crystal, space group, system, experiment, theory, remark, result
Ba2ZrSnO6, P4/mmm, "+3% biaxial strain in the (100) plane, other dimensions held", -, PBEsol, -, static dielectric constant 63.8
LaScAl2O6, "Imm2, #44", at p = 1.5 GPa, -, PBE0, -, theoretical band gap 6.25 eV
Sn3S5Se, "P3m1, #156", -1.5% biaxial strain parallel to (0001), -, PET-OMAD-S+D3(BJ) (machine-learned potential), -, volume 21.1 Å³ per atom
germanium(IV) oxide, "I41/amd, #141", -, GeO2 (P42/mnm): volume 9.22 Å³/atom (diffraction), PBE, -, volume 10.9 Å³ per atom
CaZn5O6, "P31m, #157", -, -, PBE, -, formation energy -1.67 eV per atom
NaCu3O2, "R-3m, #166", -, -, PBEsol, -, theoretical band gap 1.28 eV
Bi3SbSe6, -, sheet, -, LDA, -, theoretical smallest direct gap 1.038 eV
YScN2, "P4/mmm, #123", "-4.5% strain along the [100] axis, no transverse cell relaxation", -, HSE06, "doubtful: the step to a band edge, which was taken from another method's bands, may not hold here", theoretical smallest direct gap 0.738 eV
phosphorus(III) bromide, "P63, #173", -, -, rev-vdW-DF2, -, volume 32.9 Å³ per atom
Ge3Si5, "Pmm2, #25", -, -, HSE06, -, theoretical smallest direct gap 1.224 eV
AgGaSTe, R3m, -, -, PBEsol, -, volume 25.5 Å³ per atom
Ca2WMoO8, "C2, #5", "-3.6% strain along the [010] axis, no transverse cell relaxation", -, PBE, -, theoretical band gap 3.26 eV
RbYOS, "Pmm2, #25", -, -, PBEsol, without LO-TO splitting, highest zone-center phonon 424 cm⁻¹
HfSn2S5Se, -, "sheet, +1.5% biaxial strain in its plane", -, r²SCAN, -, "energy relative to the unstrained cell 4.770 meV/atom; mean in-plane stress, positive in tension 1.314 N/m"
fcc titanium, -, -, -, LDA, -, density of states within about 0.4 eV of the Fermi level 1.713 states/eV per atom
Ca3Ga8, "Immm, #71", +1% biaxial strain parallel to (001), -, r²SCAN, -, longest distance from Ca to its first shell of neighbours 3.412 Å; strain normal to the (001) plane -0.435 %